At the MACE-MPA-0 (machine-learned potential) level, bismuth(III) oxide (Bi2O3) in P31c, No. 159 shows a V/N of 17.1 Å3/atom. Experiment gives Bi2O3 (P-421c) a volume of 16.91 Å³/atom (diffraction). According to PET-MAD-S 1.6+D3(BJ) (machine-learned potential), In3VO7 in R3m, No. 160 (-1% biaxial strain in the (0001) plane) has a V/N of 14.5 Å3/atom. According to DFT-PBEsol, TiTaNiAl5 in P2, No. 3 has a V/N of 15.0 Å3/atom. According to hybrid DFT (HSE06), 2H-barium nickelate (-2% biaxial strain in the (0001) plane) has a V/N of 12.7 Å3/atom. When unstrained BaNiO3 (P63/mmc) is measured, the volume is 13.20 Å³/atom (diffraction). According to MACE-MPA-0 (machine-learned potential), MgZn4Se2Te3 in R3m (-2% uniaxial strain along [11-20]) has a V/N of 28.0 Å3/atom. According to DFT-PBEsol, V4CrTe4 in I4/m, No. 87 has a V/N of 19.4 Å3/atom. At the HSE06+D3(BJ) level, AsFBr2 in Cm (remark: doubtful: it relaxed to a cell whose proportions differ from the given one's by over 8%) shows a V/N of 28.1 Å3/atom. At the GFN1-xTB (tight binding) level, MoRh8 in I4/mmm, No. 139 (-1% biaxial strain in the (001) plane) shows a V/N of 14.7 Å3/atom. According to hybrid DFT (HSE06), silver(I) selenide (Ag2Se) in Cmcm, No. 63 has a V/N of 24.5 Å3/atom. Experimentally, Ag2Se (P212121) has a volume of 19.80 Å³/atom (diffraction). At the DFT (r2SCAN) level, MoRh3Al2 in P4/mmm, No. 123 shows a V/N of 13.6 Å3/atom. According to MACE-MPA-0 (machine-learned potential), LiIr2AgO6 in R3, No. 146 (+2% uniaxial strain along [11-20]) has a V/N of 11.0 Å3/atom. At the hybrid DFT (HSE06) level, Hg2Cd2S3Se in Pmm2 shows a V/N of 26.6 Å3/atom. At the PET-OMat-S (machine-learned potential) level, Nb6CoRh in Pm-3, No. 200 shows a V/N of 16.9 Å3/atom. According to DFT (r2SCAN), UGe3 in Pm-3m, No. 221 has a V/N of 18.3 Å3/atom. Experimentally, it has a volume of 18.60 Å³/atom (diffraction). According to PET-OMat-S (machine-learned potential), Mg2Co2Ga3 in C2/m, No. 12 (-1% biaxial strain in the (001) plane) has a V/N of 15.5 Å3/atom. According to EAM (force field), WNi4Al3 in I4/mmm, No. 139 (-2% uniaxial strain along [001]) has a V/N of 13.6 Å3/atom.